First-principles data

compound  symmetry  system  theory  remark  result  experimental value
MnCoS  P-43m  -  PBEsol  -  formation energy 0.06 eV per atom  -
MnTl2V2O8  P4bm  -  r2SCAN  -  magnetic moment 0.23 μB per atom  -
tantalum(IV) carbide  P6_3/mmc  -  PBE  doubtful: it includes the strain energy of another functional's geometry  energy relative to the rocksalt structure 177.1 meV/atom  -
ZrV3Si2Ge2  Pm  -  SevenNet-l3i5 (machine-learned potential)  -  volume 15.1 Å³ per atom  -
YSc4In2N7  Cm  -  PBEsol  -  volume 12.0 Å³ per atom  -
titanium(IV) oxide  Pnma  -  PBE  -  electron effective mass 2.01 electron masses  TiO2 (anatase, I41/amd): electron mass = 1 m_e (smallest effective mass, slightly oxygen-deficient)
Ta2MoCN2  Amm2  strained +3.6% in shear between [001] and [100]  r2SCAN  -  density of states within about 0.2 eV of the Fermi level 0.166 states/eV per atom; energy relative to the unstrained cell 8.231 meV/atom; shear stress 6.392 GPa  -
In2GaAl3N6  Cm  -  HSE06@PBE  -  calculated smallest direct gap 2.880 eV  -
CuGaCr2Se6  R3  -0.5% uniaxial strain along [0001]  MACE-MPA-0 (machine-learned potential)  -  volume 20.5 Å³ per atom  -
CrTi6C4Al  P-6m2  -  PBEsol  -  magnetic moment 0.18 μB per atom  -
beta-BiI  C2/m  +0.5% uniaxial strain along [100]  r²SCAN+D3(BJ)  -  lattice constant a 14.91 Å; lattice constant b 4.368 Å; lattice constant c 10.62 Å; density 6.809 g/cm³; mean distance to the nearest neighbour 3.082 Å; shortest distance from I to its first shell of neighbours 3.110 Å  BiI (C2/m): a = 14.251, b = 4.43, c = 19.976 Å (single crystal, 300 K, single-crystal X-ray diffraction, on the paper's own axes)
NbP  I41md  +1.6% biaxial strain in the (001) plane  PBE  without LO-TO splitting  highest zone-center phonon 378 cm⁻¹  unstrained NbP (non-centrosymmetric body-centred tetragonal (NbAs type), I41md): highest zone-centre phonon = 389.2 cm⁻¹ (single crystal, 300 K, polarized micro-Raman)
Hf3ZrO8  P-4m2  +1.6% biaxial strain in the (110) plane, other dimensions held  GLLB-SC  -  calculated smallest direct gap 7.565 eV  -
MoPI  P-6m2  at 6 GPa  PBE+D3(BJ)  -  change in volume -6.966 %  -
GeSc3SbSe7  P3m1  -  r2SCAN  doubtful: it includes the strain energy of another functional's geometry  formation energy -1.25 eV per atom  -
Au2CdInSn  P-6m2  -  PBE  -  density of states within about 0.2 eV of the Fermi level 0.397 states/eV per atom  -
RuCoAl2  P4/mmm  -  revPBE  -  volume 12.8 Å³ per atom  -
niobium monoarsenide  I4_1md  -  PBE  -  volume 17.7 Å³ per atom  volume = 17.39 Å³/atom (diffraction)
hexagonal Rb3Sb  P63/mmc  +1.2% biaxial strain in the (0001) plane  PBE0@PBE  -  calculated band gap 1.26 eV  unstrained Rb3Sb (β, Fm-3m): band gap = 1.0 eV
NiTa2P3F3  Cm  -  LDA  -  volume 15.1 Å³ per atom  -
NbTiSi2  Cmmm  -  PET-OMAD-S (machine-learned potential)  without LO-TO splitting  highest zone-center phonon 388 cm⁻¹  -
InAl4BN6  P3m1  -  PET-OMat-S (machine-learned potential)  -  elastic constant C11 -42.14 GPa; elastic constant C12 476.6 GPa; elastic constant C13 95.73 GPa; elastic constant C33 404.3 GPa; elastic constant C44 64.37 GPa  -
PbBi5  P-62m  at 3 GPa  PBE  doubtful  density of states within about 0.2 eV of the Fermi level 0.535 states/eV per atom  -
WSiC2  P3m1  ordered P3m1 structure with 12% unlike-atom pairs  PBE  -  density of states within about 0.4 eV of the Fermi level 0.337 states/eV per atom  -